Simulation summary

According to r2SCAN, a 2D slab of ZrTiSe3Te (remark: doubtful) has a DOS near EF (about ±0.2 eV) of 0.204 states/eV per atom.
According to LDA, Mg2SiGeO6 (R3) (+1.5% biaxial strain in the (0001) plane) has a lowest Γ-point phonon frequency excluding acoustic modes (imaginary reported as negative) of 245.1 1/cm, an average high-frequency dielectric constant of 3.405, a n∞ (orientational average) of 1.845 and a birefringence Δn (ne − no) of -0.091.
At the LDA level, trigonal ordered Ge0.25Si0.75 (P3m1, No. 156) shows an average volume per atom of 20.0 Å³ per atom.
According to GW (G₀W₀@PBE), rock-salt BaSe (Fm-3m, No. 225) has a calculated lowest direct band-gap energy E_dir of 3.268 eV. Measurements on it find a smallest direct gap of 3.66 eV (NaCl type, single crystal, 2 K, direct gap at X point).
At the r2SCAN level, cubic GeTe (Fm-3m, No. 225) shows a unit-cell parameter a of 5.969 Å, a mass per unit volume of 6.254 g/cm3 and an average nearest-neighbor distance of 2.985 Å. In the lab, GeTe (Fm-3m) shows a = 5.986 Å (NaCl type) and a density of 6.14 g/cm³ (halite).
According to PBE+U, rhombohedral Co5PdO8 (R-3m, No. 166) has a highest spin moment of any atom of 2.680 Bohr magnetons.
According to PBEsol, tetragonal Rb3TaO8 (I-42m, No. 121) (under uniaxial strain of +1.2% in the [100] direction) has a calculated lowest direct band-gap energy E_dir of 3.617 eV.
According to WC, open-framework Si (Si24) (Cmcm) (remark: doubtful: it includes the strain energy of another functional's geometry) has a relative energy (diamond lattice taken as zero) of 95.91 meV/atom.
According to LDA, Cu3Au-type Ni3Pt (remark: doubtful) has an average electron speed at the Fermi level of 2.399 10⁵ m/s.
At the r2SCAN+rVV10 level, trigonal Cd5MnS5Se (P3m1, No. 156) (under an applied pressure of 0.5 GPa) shows an average volume per atom of 24.8 Å³ per atom.
At the TASK level, rhombohedral PbSnSSe (R3m, No. 160) (sheared by +6.75% between the [1-100] and [0001] axes) shows a calculated lowest direct band-gap energy E_dir of 0.799 eV.
According to PBEsol, Ge3S2Te (P-3m1) (remark: doubtful: it includes the strain energy of another functional's geometry) has a formation enthalpy of -0.19 eV/atom.
At the PBE level, trigonal SnSi5C6 (P3m1, No. 156) (under uniaxial strain of +1% in the [0001] direction) shows a mean transverse normal strain of -0.100 %.
According to revPBE+D3(BJ), AlN (remark: doubtful: it includes the strain energy of another functional's geometry) has a formation enthalpy of -1.52 eV/atom. In the lab, it shows a formation enthalpy of -318 kJ/mol, or -1.65 eV/atom (298 K, Kubaschewski thermochemical tables).
According to LDA, ZrTiO4 (P-4m2) (at 2.5 GPa) has an average volume per atom of 9.9 Å³ per atom.
At the PBE level, Sc4InN5 (C2/m) (+2% uniaxial strain along [100], other dimensions held) shows an E_strained − E_unstrained of 5.496 meV/atom and a σ (uniaxial, tension positive) of 7.356 GPa.